Formula & Space group & System & Theory & Remark & Top optical phonon [cm⁻¹] & measured \\
\hline
Al$_2$GaAs$_2$Sb & Imm2, No. 44 & +1.2% biaxial strain in the (010) plane & GGA-PBEsol & without LO-TO splitting & 341 & - \\
AuMgBa & P$\bar{6}$m2, No. 187 & - & BLYP & without LO-TO splitting & 209 & - \\
Al$_5$P$_2$AsSb$_2$ & R3m, No. 160 & - & GGA-PBEsol & without LO-TO splitting & 433 & - \\
Bi$_2$O$_2$S & P$\bar{3}$m1, No. 164 & -1% biaxial strain in the (0001) plane & GGA-PBEsol & without LO-TO splitting & 376 & - \\
Al$_3$GaP$_2$Sb$_2$ & R3m, No. 160 & - & GGA-PBEsol & without LO-TO splitting & 425 & - \\
Pd6AgAu3In2 & Cm & - & GGA-PBEsol & without LO-TO splitting & 199 & - \\
Zn$_3$PbSe$_2$STe & Cm, No. 8 & - & HSE & without LO-TO splitting & 273 & - \\
Nb$_2$MoTaTi$_2$C$_6$ & C2, No. 5 & -1% biaxial strain in the (001) plane & PET-MAD-S 1.6 (machine-learned potential) & without LO-TO splitting & 687 & - \\
NiPdO$_2$ & R$\bar{3}$m, No. 166 & - & WC & without LO-TO splitting & 633 & - \\
Ba2SrCa & Cmmm & - & AM05 & without LO-TO splitting & 130 & - \\
Sn$_2$CGe & R3m, No. 160 & - & GGA-PBEsol & without LO-TO splitting & 557 & - \\
Zn$_3$MgTe$_4$ & P3m1, No. 156 & - & BLYP & without LO-TO splitting & 266 & - \\
ZnCd$_3$Se$_4$ & R3m, No. 160 & at 2 GPa & GGA-PBEsol & without LO-TO splitting & 231 & - \\
ScGeSe$_3$ & Cmc2$_1$, No. 36 & -0.5% biaxial strain in the (010) plane & r²SCAN+rVV10 & without LO-TO splitting & 286 & - \\
CoAu$_2$Ba$_2$O$_2$Se$_2$ & I4/mmm, No. 139 & - & PET-OMat-S (machine-learned potential) & without LO-TO splitting & 351 & - \\
ZnAgPO$_4$ & I$\bar{4}$, No. 82 & +1.6% biaxial strain in the (001) plane, other dimensions held & GGA-PBEsol & without LO-TO splitting & 973 & - \\
HYSe2 & R3m & - & PET-OMat-S (machine-learned potential) & without LO-TO splitting & 1010 & - \\
CuNa$_2$As & Cmcm, No. 63 & - & HSE & without LO-TO splitting & 288 & - \\
Al$_2$Ga$_3$N$_4$P & R3m, No. 160 & -1% biaxial strain in the (10-10) plane & r²SCAN & without LO-TO splitting & 769 & - \\
CoMg$_4$ & I4/m, No. 87 & - & HSE12s & without LO-TO splitting & 293 & - \\
Al$_5$N$_2$P$_2$As & R3m, No. 160 & -2% uniaxial strain along [1-100] & PET-OMat-S (machine-learned potential) & without LO-TO splitting & 690 & - \\
Sn3SiGe4 & Cm & -1.5% uniaxial strain along [001] & r²SCAN & without LO-TO splitting & 346 & - \\
Ca2MgO3 & Immm & at 4.5 GPa & r²SCAN+D4 & without LO-TO splitting & 502 & - \\
Zr$_3$MgC & Pm$\bar{3}$m, No. 221 & - & MACE-MPA-0 (machine-learned potential) & without LO-TO splitting & 334 & - \\
BiSeBr & P2$_1$/m, No. 11 & on the lattice of BiTeBr & HSE06+D3 & without LO-TO splitting & 181 & BiSeBr (Pnma): highest zone-centre phonon = 180 cm⁻¹ (film, Raman) \\
LaHfAu2Ga2 & P-6m2 & - & PET-OMat-S (machine-learned potential) & without LO-TO splitting & 200 & - \\
AuNb$_2$Ta$_3$ & P4/mmm, No. 123 & - & GGA-PBEsol & without LO-TO splitting & 222 & - \\
Al$_2$Mg$_2$S$_3$Te$_2$ & P$\bar{3}$m1, No. 164 & - & MACE-MPA-0+D3(BJ) (machine-learned potential) & without LO-TO splitting & 546 & - \\
B$_4$P$_2$AsSb & Pmm2, No. 25 & at 5 GPa & r²SCAN & without LO-TO splitting & 768 & - \\
NiPtCu8 & P2/m & - & SevenNet-l3i5 (machine-learned potential) & without LO-TO splitting & 267 & - \\
TlAgGeH$_6$ & P312, No. 149 & - & SevenNet-l3i5 (machine-learned potential) & without LO-TO splitting & 1189 & - \\
Al2B6N5P3 & P3m1 & -4.5% biaxial strain in the (0001) plane & GGA-PBEsol & without LO-TO splitting & 1072 & - \\